TiRhIrAl in P4mm by PBEsol => frequency of the lowest Γ-point optical mode (negative values denote imaginary frequencies) 125.4 cm-1
sphalerite (ZnS) by PBEsol => average volume per atom 19.2 Å³/atom; vs experiment: volume = 19.78 Å³/atom (diffraction)